Simulation summary

Formula, Symmetry, System, measured, Functional, Remark, Result
TaIrSi, F-43m, compare: structure, TaIrSi (Pnma): volume = 14.64 Å³/atom (diffraction), DFT (LDA), -, LDA equilibrium volume 16.80 A^3/atom; E_f (LDA) -0.729 eV/atom
HfOsAs, P-62m, compare: mixture, -, DFT (LDA), -, LDA equilibrium volume 15.71 A^3/atom; E_f (LDA) -0.609 eV/atom
NaCu3O4, Pm-3n, compare: mixture, -, DFT (LDA), -, LDA equilibrium volume 9.44 A^3/atom; E_f (LDA) -1.025 eV/atom; highest LDA on-site magnetic moment 0.00 Bohr magnetons
TbRhBi, P6_3mc, compare: structure, -, DFT (LDA), 4f levels left out, LDA equilibrium volume 21.66 A^3/atom; E_f (LDA) -0.739 eV/atom